Simulation summary

compound; symmetry; observed; functional; result
Ti2Ni3Al; P4/mmm; -; DFT-r2SCAN; "plasma frequency 4.72 eV; r.m.s. Fermi speed 3.55 ×10⁵ m/s; product of electrical resistivity ρ and carrier mean free path λ 8.31 ×10⁻¹⁶ Ω m²; minimum plasma frequency 3.23 eV; ħω_p (max) 5.31 eV; product of bulk resistivity and mean free path (ρ0λ) along the optimal axis 6.58 ×10⁻¹⁶ Ω m²"
monoclinic La4GeSb2Te; P2/m; -; r2SCAN+rVV10; "plasma frequency 1.43 eV; r.m.s. Fermi speed 4.52 ×10⁵ m/s; product of electrical resistivity ρ and carrier mean free path λ 118 ×10⁻¹⁶ Ω m²; minimum plasma frequency 1.37 eV; ħω_p (max) 1.48 eV; product of bulk resistivity and mean free path (ρ0λ) along the optimal axis 113 ×10⁻¹⁶ Ω m²"
monoclinic La4Rh2Sn; Cc; -; DFT-r2SCAN; "plasma frequency 1.27 eV; r.m.s. Fermi speed 1.73 ×10⁵ m/s; product of electrical resistivity ρ and carrier mean free path λ 56.0 ×10⁻¹⁶ Ω m²; minimum plasma frequency 1.02 eV; ħω_p (max) 1.43 eV; product of bulk resistivity and mean free path (ρ0λ) along the optimal axis 45.6 ×10⁻¹⁶ Ω m²"
Hf3Co2Rh; Cmmm; -; DFT-r2SCAN; "plasma frequency 4.26 eV; r.m.s. Fermi speed 4.86 ×10⁵ m/s; product of electrical resistivity ρ and carrier mean free path λ 13.7 ×10⁻¹⁶ Ω m²; minimum plasma frequency 3.46 eV; ħω_p (max) 5.07 eV; product of bulk resistivity and mean free path (ρ0λ) along the optimal axis 10.1 ×10⁻¹⁶ Ω m²"
tetragonal Nb4Ir5Al; P4/mmm; -; DFT-r2SCAN; "plasma frequency 6.59 eV; r.m.s. Fermi speed 6.24 ×10⁵ m/s; product of electrical resistivity ρ and carrier mean free path λ 7.69 ×10⁻¹⁶ Ω m²; minimum plasma frequency 5.40 eV; ħω_p (max) 7.11 eV; product of bulk resistivity and mean free path (ρ0λ) along the optimal axis 6.37 ×10⁻¹⁶ Ω m²"
tetragonal CaRh4In3; P4/mmm; -; DFT-r2SCAN; "plasma frequency 3.85 eV; r.m.s. Fermi speed 7.82 ×10⁵ m/s; product of electrical resistivity ρ and carrier mean free path λ 27.4 ×10⁻¹⁶ Ω m²; minimum plasma frequency 3.51 eV; ħω_p (max) 4.01 eV; product of bulk resistivity and mean free path (ρ0λ) along the optimal axis 26.1 ×10⁻¹⁶ Ω m²"
orthorhombic Ti2FeB2; Cmmm; -; DFT-r2SCAN; "plasma frequency 4.13 eV; r.m.s. Fermi speed 4.01 ×10⁵ m/s; product of electrical resistivity ρ and carrier mean free path λ 12.3 ×10⁻¹⁶ Ω m²; minimum plasma frequency 2.55 eV; ħω_p (max) 4.85 eV; product of bulk resistivity and mean free path (ρ0λ) along the optimal axis 8.85 ×10⁻¹⁶ Ω m²"
Ba2Au4ZnGa3; P-4m2; -; DFT-r2SCAN; "plasma frequency 4.26 eV; r.m.s. Fermi speed 5.21 ×10⁵ m/s; product of electrical resistivity ρ and carrier mean free path λ 15.7 ×10⁻¹⁶ Ω m²; minimum plasma frequency 4.12 eV; ħω_p (max) 4.33 eV; product of bulk resistivity and mean free path (ρ0λ) along the optimal axis 14.1 ×10⁻¹⁶ Ω m²"
tetragonal Ca5AgSn4; P4/mmm; -; DFT-r2SCAN; "plasma frequency 5.30 eV; r.m.s. Fermi speed 8.94 ×10⁵ m/s; product of electrical resistivity ρ and carrier mean free path λ 17.0 ×10⁻¹⁶ Ω m²; minimum plasma frequency 1.92 eV; ħω_p (max) 6.34 eV; product of bulk resistivity and mean free path (ρ0λ) along the optimal axis 12.2 ×10⁻¹⁶ Ω m²"
tetragonal Pt5AgAs; P4/mmm; -; DFT-r2SCAN; "plasma frequency 5.52 eV; r.m.s. Fermi speed 5.37 ×10⁵ m/s; product of electrical resistivity ρ and carrier mean free path λ 9.98 ×10⁻¹⁶ Ω m²; minimum plasma frequency 5.51 eV; ħω_p (max) 5.53 eV; product of bulk resistivity and mean free path (ρ0λ) along the optimal axis 9.58 ×10⁻¹⁶ Ω m²"
orthorhombic SrCa5Mg2; Immm; -; DFT-r2SCAN; "plasma frequency 3.06 eV; r.m.s. Fermi speed 3.59 ×10⁵ m/s; product of electrical resistivity ρ and carrier mean free path λ 21.1 ×10⁻¹⁶ Ω m²; minimum plasma frequency 2.99 eV; ħω_p (max) 3.15 eV; product of bulk resistivity and mean free path (ρ0λ) along the optimal axis 20.0 ×10⁻¹⁶ Ω m²"
tetragonal RhPt6Zn; P4/mmm; -; DFT-r2SCAN; "plasma frequency 5.75 eV; r.m.s. Fermi speed 4.11 ×10⁵ m/s; product of electrical resistivity ρ and carrier mean free path λ 7.20 ×10⁻¹⁶ Ω m²; minimum plasma frequency 5.68 eV; ħω_p (max) 5.79 eV; product of bulk resistivity and mean free path (ρ0λ) along the optimal axis 7.14 ×10⁻¹⁶ Ω m²"
orthorhombic SrAuSn3; Cmmm; -; DFT-r2SCAN; "plasma frequency 4.17 eV; r.m.s. Fermi speed 7.91 ×10⁵ m/s; product of electrical resistivity ρ and carrier mean free path λ 23.7 ×10⁻¹⁶ Ω m²; minimum plasma frequency 2.44 eV; ħω_p (max) 4.91 eV; product of bulk resistivity and mean free path (ρ0λ) along the optimal axis 18.0 ×10⁻¹⁶ Ω m²"
cubic Er4Os7Ge6; Im-3m; -; DFT-r2SCAN; "plasma frequency 2.58 eV; r.m.s. Fermi speed 2.33 ×10⁵ m/s; product of electrical resistivity ρ and carrier mean free path λ 19.1 ×10⁻¹⁶ Ω m²"
cubic SrLaB12; Fm-3m; -; DFT-r2SCAN; "plasma frequency 4.00 eV; r.m.s. Fermi speed 9.03 ×10⁵ m/s; product of electrical resistivity ρ and carrier mean free path λ 28.1 ×10⁻¹⁶ Ω m²"
monoclinic LaCuH4; P21/m; -; DFT-r2SCAN; "plasma frequency 1.07 eV; r.m.s. Fermi speed 3.25 ×10⁵ m/s; product of electrical resistivity ρ and carrier mean free path λ 148 ×10⁻¹⁶ Ω m²; minimum plasma frequency 0.72 eV; ħω_p (max) 1.29 eV; product of bulk resistivity and mean free path (ρ0λ) along the optimal axis 108 ×10⁻¹⁶ Ω m²"
rhombohedral Mg4IrAg2; R-3m; -; DFT-r2SCAN; "plasma frequency 5.30 eV; r.m.s. Fermi speed 7.05 ×10⁵ m/s; product of electrical resistivity ρ and carrier mean free path λ 12.8 ×10⁻¹⁶ Ω m²; minimum plasma frequency 4.49 eV; ħω_p (max) 5.67 eV; product of bulk resistivity and mean free path (ρ0λ) along the optimal axis 11.6 ×10⁻¹⁶ Ω m²"
rhombohedral In2Nb3S6; R32; -; r2SCAN+rVV10; "plasma frequency 2.12 eV; r.m.s. Fermi speed 3.73 ×10⁵ m/s; product of electrical resistivity ρ and carrier mean free path λ 42.0 ×10⁻¹⁶ Ω m²; minimum plasma frequency 0.59 eV; ħω_p (max) 2.57 eV; product of bulk resistivity and mean free path (ρ0λ) along the optimal axis 28.8 ×10⁻¹⁶ Ω m²"
triclinic RhGe13Si17P; P1; -; DFT-r2SCAN; "plasma frequency 0.35 eV; r.m.s. Fermi speed 2.25 ×10⁵ m/s; minimum plasma frequency 0.17 eV; ħω_p (max) 0.47 eV; product of bulk resistivity and mean free path (ρ0λ) along the optimal axis 610 ×10⁻¹⁶ Ω m²"
η-phase (Nb3Ni2Si); -; -; DFT-r2SCAN; "plasma frequency 1.64 eV; r.m.s. Fermi speed 1.44 ×10⁵ m/s; product of electrical resistivity ρ and carrier mean free path λ 27.7 ×10⁻¹⁶ Ω m²"
hexagonal TaS2 (tantalum disulfide); P63/mmc; plasma energy 2.98 eV (roughly, in the basal plane, from the integrated optical conductivity, on a single crystal); r2SCAN+rVV10; "plasma frequency 2.13 eV; r.m.s. Fermi speed 2.54 ×10⁵ m/s; product of electrical resistivity ρ and carrier mean free path λ 31.0 ×10⁻¹⁶ Ω m²; minimum plasma frequency 0.78 eV; ħω_p (max) 2.55 eV; product of bulk resistivity and mean free path (ρ0λ) along the optimal axis 21.6 ×10⁻¹⁶ Ω m²"
monoclinic MoSb2Se; P21/c; -; DFT-r2SCAN; "plasma frequency 1.39 eV; r.m.s. Fermi speed 2.85 ×10⁵ m/s; product of electrical resistivity ρ and carrier mean free path λ 81.8 ×10⁻¹⁶ Ω m²; minimum plasma frequency 0.63 eV; ħω_p (max) 2.01 eV; product of bulk resistivity and mean free path (ρ0λ) along the optimal axis 41.1 ×10⁻¹⁶ Ω m²"
tetragonal Ca2SnBiN; P4/mmm; -; DFT-r2SCAN; "plasma frequency 3.81 eV; r.m.s. Fermi speed 7.98 ×10⁵ m/s; product of electrical resistivity ρ and carrier mean free path λ 27.9 ×10⁻¹⁶ Ω m²; minimum plasma frequency 3.73 eV; ħω_p (max) 3.97 eV; product of bulk resistivity and mean free path (ρ0λ) along the optimal axis 27.5 ×10⁻¹⁶ Ω m²"
tetragonal BaCo2B2; I4/mmm; -; DFT-r2SCAN; "plasma frequency 3.06 eV; r.m.s. Fermi speed 3.96 ×10⁵ m/s; product of electrical resistivity ρ and carrier mean free path λ 21.9 ×10⁻¹⁶ Ω m²; minimum plasma frequency 2.57 eV; ħω_p (max) 3.28 eV; product of bulk resistivity and mean free path (ρ0λ) along the optimal axis 18.6 ×10⁻¹⁶ Ω m²"